DFT results

Formula, Space group, Functional, Mean atomic volume [Å3/atom], experiment
V4Zn5, I4/mmm, r2SCAN+rVV10, 13.6, volume = 14.22 Å³/atom (diffraction)
Co24Ni5, I-43m, r2SCAN, 10.9, -
Hf4Co2In5, Pbam, r2SCAN, 19.7, -
La2ZnTiO6, P21/c, r2SCAN+rVV10, 12.2, volume = 12.33 Å³/atom (diffraction)
SrPd5, P6/mmm, r2SCAN, 18.6, volume = 18.37 Å³/atom (diffraction)
Li2PrGe2, I4/mmm, r2SCAN, 20.0, -
pyrophanite (MnTiO3), R-3, HSE06, 10.8, volume = 10.89 Å³/atom (diffraction)
TiGeSi, C2/c, LDA, 14.3, -
Ba2MgSeO6, Fm-3m, r2SCAN, 12.6, -
YZrSn, I4/mmm, r2SCAN, 26.4, -
Mg8Tl, C2/m, r2SCAN, 22.5, -
Sr2Ag2Al, Immm, r2SCAN, 27.2, -
InVO2, C2/m, r2SCAN+U, 13.0, -
Cu10Hg3Zn2Sn5S20, C2, r2SCAN, 20.7, -
Sr(VO)2(PO4)2, Fdd2, HSE06, 11.5, "volume = 11.50 Å³/atom (293 K, diffraction)"
LaInSe3, Pnma, r2SCAN+rVV10, 24.9, -